crystal & space group & method & result & experimental value \\
\hline
MgB & No. 194 & r2SCAN, from the optical spectrum & intraband plasma energy ħω_p 5.27 eV & - \\
Tl₃PbCl₅ & No. 19 & r2SCAN+rVV10 & average volume per atom 29 Å³ per atom & Tl3PbCl5 (P41): volume 29.56 Å³/atom (diffraction) \\
RbSrCl3 & Pnma & PBE0 & PBE0 band gap 7.52 eV & - \\
LiRh₂P & No. 225 & isotropic Eliashberg theory in PBEsol & superconducting critical temperature Tc from the isotropic Eliashberg equations 0.0 K & - \\
YRh₃H & No. 221 & isotropic Eliashberg theory in r2SCAN & Tc (iso. Eliashberg, r2SCAN) 2.2 K & - \\
Y₂MgCu₂ & No. 65 & r²SCAN & average volume per atom 22 Å³ per atom & Y2MgCu2 (P4/mbm): volume 21.76 Å³/atom (diffraction) \\
K₃RhH₆F₁₂ & No. 148 & the Bethe-Salpeter equation (on r2SCAN's bands) & Bethe-Salpeter binding energy Eb of the first singlet exciton 5.144 eV; energy difference ΔE between the first non-dark singlet state and the lowest singlet state 4178 meV; exciton singlet–triplet splitting 607.4 meV & - \\
LiBa₂Cd & No. 225 & DFT-LDA & computed bandgap energy 0.0 eV & - \\